Simulation summary

With DFT-PBEsol, we obtain for tetragonal ZnAlMn2 in P4/mmm, tetragonal a formation enthalpy of -0.07 eV per atom.

Calculations on monoclinic BiZn2Pd8 in C2/m, monoclinic with PET-OMat-S (machine-learned potential) yield a shear modulus (VRH average) of 35.48 GPa, a Young's modulus (Voigt–Reuss–Hill average) of 97.82 GPa, a Poisson's ratio (Hill) of 0.379, a longitudinal acoustic velocity (polycrystalline average) of 4.016 km/s, a transverse elastic wave velocity in the polycrystal of 1.774 km/s and a θD from elastic constants of 236.8 K.

With SevenNet-l3i5 (machine-learned potential), we obtain for monoclinic YLaSi2O7 in C2/m, monoclinic (C2 chemical order, 67% hetero-pairs) a K0 of 120 GPa.

Calculations on rhombohedral In2Pt2Mg3 in R-3m, rhombohedral with DFT-HSE06 yield an electronic density of states near the Fermi level (within about 0.2 eV) of 0.243 states/eV per atom, a shear modulus (VRH average) of 27.87 GPa, a Young's modulus (Voigt–Reuss–Hill average) of 76.07 GPa, an elastic stiffness coefficient c11 of 161.5 GPa, an elastic stiffness coefficient c12 of 121.0 GPa and an elastic stiffness coefficient c13 of 38.37 GPa.

Calculations on Ca4Au2O in P21/m with MACE-MPA-0 (machine-learned potential) yield a volume per atom of 26.7 Å3/atom.

Calculations on orthorhombic AlGa6P3As4 in Imm2, orthorhombic with PBEsol0 yield a calculated band gap of 2.53 eV.

Calculations on KAuSe2O8 in P-1 with DFT-r2SCAN yield a strong-absorption onset (α = 10 μm⁻¹) of 2.962 eV, a reflectivity at 589 nm of 11.53 %, a n(589 nm) of 2.028, an extinction coefficient κ (λ = 589 nm) of 0.000, a n(193 nm) of 1.438 and an extinction coefficient κ (λ = 193 nm) of 0.329.

Calculations on ZnAl4As4Te in R3m with DFT-PBEsol yield a K0 of 67 GPa.

With PBEsol+DMFT, we obtain for cubic RuCaO3 in Pm-3m, cubic a max. long-lived d moment (PM state) of 1.032 μ_B, a max. instantaneous d moment of 1.763 μ_B and a ratio of the quasiparticle effective mass to the band mass of 2.213.

Calculations on C5FeSe5 in C2/c with DFT (LDA) yield a hole conductivity effective mass (directional harmonic mean) of 0.997 m₀.

With SevenNet-l3i5 (machine-learned potential), we obtain for trigonal ZrLaSbO6 in P312, trigonal a shear modulus (VRH average) of 50.07 GPa, a Young's modulus (Voigt–Reuss–Hill average) of 132.1 GPa, an elastic stiffness coefficient c11 of 233.6 GPa, an elastic stiffness coefficient c12 of 119.6 GPa, an elastic stiffness coefficient c13 of 83.64 GPa and an elastic stiffness coefficient c33 of 129.2 GPa.

Calculations on orthorhombic NiZrGe in Pnma, orthorhombic (under uniaxial strain of +3% in the [100] direction) with PBEsol+DMFT yield a max. long-lived d moment (PM state) of 0.029 μ_B, a max. instantaneous d moment of 1.014 μ_B and a ratio of the quasiparticle effective mass to the band mass of 1.166.

Calculations on tetragonal Cd2Zn4Mn in I4/mmm, tetragonal with r2SCAN+rVV10 (remark: not the ground state) yield a magnetic moment per atom of 0.43 μ_B/atom.

With B3PW91, we obtain for orthorhombic SnAg2SSe2 in Cmc2_1, orthorhombic (+2.25% [010]/[100] shear strain) a calculated direct gap Eg,dir of 1.286 eV.

Calculations on tetragonal Ru2TaZr in P4/mmm, tetragonal (under uniaxial strain of +2.4% in the [100] direction) with SCAN+rVV10 yield a volume per atom of 16.4 Å3/atom.

As measured, SeO2 (P42/mbc) has a = 8.35, c = 5.05 Å (tetragonal) and a density of 4.162 g/cm³ (selenolite). Calculations on tetragonal SeO2 in P4_2/mbc, tetragonal with r2SCAN+D3(BJ) yield a lattice constant a of 8.288 Å, a unit-cell parameter c of 5.068 Å, a calculated density of 4.234 g/cm3, a nearest-neighbor distance averaged over all atoms of 1.695 Å, a minimum distance from O to its nearest neighbors of 1.639 Å and a maximum distance from O to its first-shell neighbors of 1.807 Å.

Experimentally, unstrained CoGe (P213) has a band gap of 0 eV (metallic, no gap). Calculations on B20 CoGe in P213 (-3.6% biaxial strain in the (001) plane) with LAK yield a calculated band gap of 0.00 eV.

Calculations on HfZr2NiSi4 in Pm (-0.75% biaxial strain in the (010) plane) with DFT (LDA) yield an electronic density of states near the Fermi level (within about 0.2 eV) of 0.538 states/eV per atom.

With SevenNet-0 (machine-learned potential), we obtain for Mg4RhPd2Ag in R-3m a volume per atom of 16.5 Å3/atom.

Calculations on tetragonal ZnK2H4 in I4/mmm, tetragonal with SevenNet-0 (machine-learned potential) yield a volume per atom of 14.6 Å3/atom.

Calculations on tetragonal Ir2BaBAs in I4mm, tetragonal (+5.4% [110]/[001] shear strain) with MS-B86bl yield an electronic density of states near the Fermi level (within about 0.2 eV) of 0.277 states/eV per atom, an E(ε) − E(0) of 6.987 meV atom⁻¹ and a shear stress τ of 2.137 GPa.

Calculations on orthorhombic SnCa2O4 in Pbam, orthorhombic with DFT-PBEsol (remark: doubtful) yield a hole conductivity effective mass (directional harmonic mean) of 1.927 m₀.

With DFT (LDA), we obtain for KRhF6 in R-3 (+2% biaxial strain in the (10-10) plane) a calculated band gap of 0.00 eV.

With PET-OMAD-S (machine-learned potential), we obtain for monoclinic PbAlAgS4 in C2, monoclinic a minimum optical phonon frequency ω_min at the Γ point (imaginary modes negative) of 27.21 cm-1.